First-principles data

SbSBr (Pnma) | r²SCAN | highest hole effective mass in any crystal direction: 1.57 m_0 | hole DOS mass: 1.50 m_0 | energy separation between the highest and second-highest valence bands at the VBM k-point: 0.34 eV | closest approach in energy of the top valence band to the next lower band around the VBM: 0.20 eV
Ni3B (Pnma) | r²SCAN, at 300 K with vibrations | V(300 K) from r2SCAN with phonon contributions: 9.26 Å3/atom; vs measured: volume 9.48 Å³/atom (293 K, diffraction)
WP (P-6m2) | r²SCAN | atomic volume: 14.5 Å3/atom; vs measured: WP (Pnma): volume 14.39 Å³/atom (diffraction)
SnS2 (I4_1/amd) | r²SCAN | high-frequency dielectric constant: 8.35; vs measured: SnS2 (P-3m1): electronic permittivity 7.6 (in the basal plane)